Simulation summary

Q: What does r²SCAN0+SOC give for the cadmium mercury zinc sulfide Cd2HgZnS4 (space group No. 25)?
A: The computed minimum direct band gap is 2.666 eV.

Task: estimate the BLYP result for ScBaSiF (space group No. 129) (remark: doubtful: it includes the strain energy of another functional's geometry).
Answer: E_form -1.9 eV atom⁻¹

Task: estimate the DFT-PBEsol result for intermetallic MoIr3 (space group No. 221).
Answer: volume 14 Å³ per atom
In the lab, MoIr3 (P63/mmc) shows a volume of 14.29 Å³/atom (diffraction).

Q: What does TM give for MoTiCN (space group No. 25)?
A: The E_form is -0.6 eV atom⁻¹.